First-principles data

Calculations on orthorhombic ordered Ge$_{0.5}$Si$_{0.5}$O$_{2}$ (space group Fmmm) with PBE+U yield a calculated band gap of 3.71 eV. In experiments on Ga2S3 (Cc) at ambient pressure, the band gap is 3.2 eV. Calculations on orthorhombic gallium sesquisulfide (space group Imm2) (at 6 GPa) with PBEsol+D3(BJ)+SOC yield a calculated band gap of 1.48 eV. Calculations on rhombohedral Li$_{2}$TaNbO$_{6}$ (space group R$\bar{3}$) (-0.75% uniaxial strain along [0001]) with HSE06@PBE yield a calculated band gap of 4.74 eV. Measurements on WS2 (P63/mmc) find a band gap of 1.35 eV (2H). Calculations on tungstenite (tungsten disulphide) (space group P6$_{3}$/mmc) with GW (G0W0@LDA) yield a calculated band gap of 1.48 eV. Experimentally, Ba0.5Sr0.5TiO3 (alloy, Pm-3m) has an optical gap of 3.2 eV (film, spin-coated at 8000 rpm on Si, annealed at 850 C, Tauc plot from reflectance). With GGA-PBE, we obtain for cubic BST50 (space group Fm$\bar{3}$m) a calculated band gap of 1.84 eV. With GLLB-SC, we obtain for rhombohedral ordered Cd$_{0.5}$Zn$_{0.5}$Te (space group R3m) (+2% biaxial strain in the (0001) plane, other dimensions held) a calculated band gap of 1.10 eV. Calculations on chalcopyrite beryllium silicon nitride (space group I$\bar{4}$2d) with PBE0@PBE yield a calculated band gap of 5.50 eV. Calculations on orthorhombic ordered Sn$_{0.5}$Ge$_{0.5}$N (space group Ima2) (+3.6% shear strain between [001] and [100]) with HSE06@PBE yield a calculated band gap of 1.12 eV.